Computed values

| Crystal | Symmetry | System | Theory | Remark | Result | experiment |
|---|---|---|---|---|---|---|
| SrGaGeH | P3m1 | temperature: 300, grain: 20, mass of: Ge, mass: 124.0 | Boltzmann equation in r2SCAN+rVV10, with Ge's mass set to 124 | - | relative coherence contribution to the lattice thermal conductivity at 300 K (BTE, r2SCAN, one element's mass changed) 1.06 %; r2SCAN BTE 4ph share of heat-carrying phonon scattering at T = 300 K with mass substitution on one element 7.7 %; mean free path above which phonons carry half of the heat at 300 K (Boltzmann transport equation, r²SCAN, altered mass for one element) 31.2 nm; r2SCAN phonon thermal conductivity in the a direction at 300 K from Boltzmann transport theory with one element's mass artificially altered 8.50 W/m-K; phonon thermal conductivity along the b axis at T = 300 K from r²SCAN Boltzmann transport calculations with the mass of one atomic species modified 8.50 W/m-K; κL along c at 300 K (r2SCAN BTE, mass of one atomic species changed) 4.76 W/m-K | - |
| Cd3AsI2Cl | Pm, monoclinic | - | HSE06 | - | assured Fermi surface complexity factor for electrons from HSE06 1; assured DOS mass md* for electrons from HSE06 0.18 m₀; minimum direct CB1–CB2 splitting near the CBM (HSE06, up to 5 eV) 1.01 eV; heavier-carrier mean m* from HSE06 0.475 m₀ | - |
| ZnAlAsSe | R3m, rhombohedral | - | r2SCAN+rVV10 | - | max. principal κL (300 K, BTE, r2SCAN) 20.42 W/m-K | - |
| Sc3GaO | Pm-3m, cubic | - | r2SCAN+rVV10 | - | volume 16.2 A^3/atom | - |
| NdBiO3 | R3c, rhombohedral | - | r2SCAN | - | max. principal κL (300 K, BTE, r2SCAN) 3.34 W/m-K | - |
| CaO | Pm-3m | (210) surface | r2SCAN+rVV10 | perhaps lowered by a distortion | surface energy γ 0.95 J/m^2 | CaO (Fm-3m): mean surface energy 1.37 J/m² (296 K, surface enthalpy from heat of dissolution of powder, heat of solution calorimetry) |
| SrIn2O4 | Pnma | - | fully quasi-harmonic phonons in HSE06 (with r2SCAN's k-mesh correction) | - | directionally averaged coefficient of linear thermal expansion at 300 K from HSE06 within the full quasiharmonic approximation 10.0 ppm/°C | - |
| rhombohedral BiFeO3 | R3c, rhombohedral | start: r²SCAN | G0W0 from r2SCAN | - | G0W0 quasiparticle band gap (r2SCAN starting point) 2.85 eV; minimum spin-conserving direct band gap (r2SCAN+G0W0) 2.91 eV; CBM exchange splitting ΔEex (G₀W₀/r²SCAN) 0.00 eV; exchange splitting of the valence band maximum from G₀W₀ on top of r²SCAN 0.00 eV | - |
| WAlB | Cmcm | - | r2SCAN | - | ΔHf -0.33 eV per atom | - |
| Ga2SiTe | I-42d | - | r2SCAN | - | volume 25.8 A^3/atom | - |
| PrScGe | I4/mmm, tetragonal | - | r2SCAN, from the optical spectrum | - | Drude plasma frequency 2.18 eV | - |
| Cd4ZnO5 | R3m | - | r2SCAN | - | crystallographic density Dx 6.44 g/cc; energy above the convex hull of competing phases 110 meV/atom; atomisation energy per atom 3.22 eV per atom | - |
| Ga2V3O8 | C2/c, monoclinic | - | r2SCAN+U | - | incompressibility 169 GPa | - |
| CuMnVO4 | Cmcm, orthorhombic | element: Cu | harmonic phonons (r2SCAN+U, with PBEsol+U's Born charges) | - | lowest q = 0 optical phonon wavenumber at the r2SCAN+U level (negative for an unstable mode) 50 cm-1; r2SCAN+U wavenumber of the highest optical mode at Γ excluding the non-analytical term 832 cm-1; min ωph(q) over cell-doubling q (r2SCAN+U, < 0 if imaginary) 44 cm-1; frequency of the most unstable phonon mode from r²SCAN+U (negative, or 0 if all modes are stable) 0 cm-1; phonon ω_max (r2SCAN+U) 873 cm-1; ⟨ωph⟩ (r2SCAN+U) 336 cm-1 | - |
| SrTa2O6 | Pnma | temperature: 300, mass of: Sr, mass: 20.0 | Boltzmann equation in r2SCAN, with Sr's mass set to 20 | - | relative coherence contribution to the lattice thermal conductivity at 300 K (BTE, r2SCAN, one element's mass changed) 8.95 %; r2SCAN BTE 4ph share of heat-carrying phonon scattering at T = 300 K with mass substitution on one element 5.5 %; mean free path above which phonons carry half of the heat at 300 K (Boltzmann transport equation, r²SCAN, altered mass for one element) 22.3 nm; r2SCAN phonon thermal conductivity in the a direction at 300 K from Boltzmann transport theory with one element's mass artificially altered 4.31 W/m-K; phonon thermal conductivity along the b axis at T = 300 K from r²SCAN Boltzmann transport calculations with the mass of one atomic species modified 10.62 W/m-K; κL along c at 300 K (r2SCAN BTE, mass of one atomic species changed) 3.79 W/m-K | - |
| PbY2Te4 | C2/m, monoclinic | - | r2SCAN+rVV10 | - | incompressibility 35 GPa | - |
| Heusler Fe2TiSn | Fm-3m, cubic | - | Meep, on r2SCAN | - | polarization extinction ratio (PER) of the wire grid at 365 nm 32.3 dB; WGP transmittance at 365 nm 65 % | - |
| Pb3CdSe4 (01-18) surface | R-3m, rhombohedral | - | r2SCAN+rVV10 | - | valence band maximum below the vacuum level 4.60 eV | - |
| β-GeS2 | - | - | AMSET (on r2SCAN's bands) | - | electron mobility in the photodiode 21.1 cm² V⁻¹ s⁻¹; hole mobility in the photodiode 4.2 cm² V⁻¹ s⁻¹ | - |
| G-phase Mg6Ni16Ge7 (100) surface | - | non-spin-polarized | r2SCAN | - | surface energy γ 1.77 J/m^2 | - |
| Ba9Bi4H | I4/m, tetragonal | - | r2SCAN+rVV10 | - | volume 40.7 A^3/atom | - |
| Sm3MnAlS7 | P6_3, hexagonal | - | r2SCAN | - | Λ at κ_cum/κL = 0.5 (r2SCAN phonon BTE, 300 K) 50.8 nm; proportion of heat-carrying phonon scattering due to four-phonon interactions in an r2SCAN BTE calculation at 300 K 4.0 % | - |
| Ba2Ag2Se3 | C2/m, monoclinic | - | r2SCAN+rVV10 | - | volume 28.0 A^3/atom | - |
| chalcopyrite CuGaS2 | I-42d, tetragonal | - | r2SCAN+rVV10 | - | r2SCAN-BTE κl ∥ a at 300 K 12.04 W/m-K; b-axis κl at T = 300 K obtained by solving the BTE with the r²SCAN functional 12.04 W/m-K; lattice thermal conductivity along [001] at 300 K obtained by solving the BTE with r2SCAN force constants 13.53 W/m-K; Λ at κ_cum/κL = 0.5 (r2SCAN phonon BTE, 300 K) 230.8 nm; lattice contribution to the thermal conductivity at 300 K (directional average, single isotope per element, r2SCAN + BTE) 12.63 W/m-K; proportion of heat-carrying phonon scattering due to four-phonon interactions in an r2SCAN BTE calculation at 300 K 14.0 % | thermal conductivity 9.3 W/(m K) (295 K) |
| MgBe2Te3 | Imm2, orthorhombic | temperature: 300 | r2SCAN+rVV10 | - | lattice thermal conductivity along [001] at 300 K obtained by solving the BTE with r2SCAN force constants 19.72 W/m-K | - |
| Cu2HgSnTe3S | Cm, monoclinic | - | r2SCAN | - | G 21 GPa; modulus of elasticity 56 GPa | - |
| InNb2S4 | Imm2, orthorhombic | - | r2SCAN | - | magnetic moment per atom 0.00 Bohr magnetons per atom | - |
| Zr3SnO8 | P1 | start: r²SCAN, carriers: holes | G0W0 from r2SCAN, with spin-orbit coupling where it matters, averaged at 300 K, over all directions | - | average hole effective mass (G0W0) 3.13 m₀ | - |
| Ca3VN3 | Cmcm | - | r2SCAN, quasi-harmonic to first order | - | direction-averaged linear expansion coefficient αL(300 K) computed with the r2SCAN functional 10.9 ppm/°C; r²SCAN mean coefficient of linear thermal expansion (CLTE) between 300 and 1000 K 12.1 ppm/°C; Grüneisen γ (300 K, r²SCAN) 1.44; constant-volume thermal pressure coefficient at 300 K from the r2SCAN functional 3.02 MPa/K | - |
| Hg2WO4 (13-1) surface | C2/c, monoclinic | - | r2SCAN+U | - | surface energy γ 0.34 J/m^2 | - |
| CaPb2O3 | Pnma | - | r2SCAN | - | magnetic moment per atom 0.00 Bohr magnetons per atom | - |
| beta-VTeO4 | P2_1/c, monoclinic | - | r2SCAN+U | the magnetic order is undecided | magnetic moment per atom 0.17 Bohr magnetons per atom | - |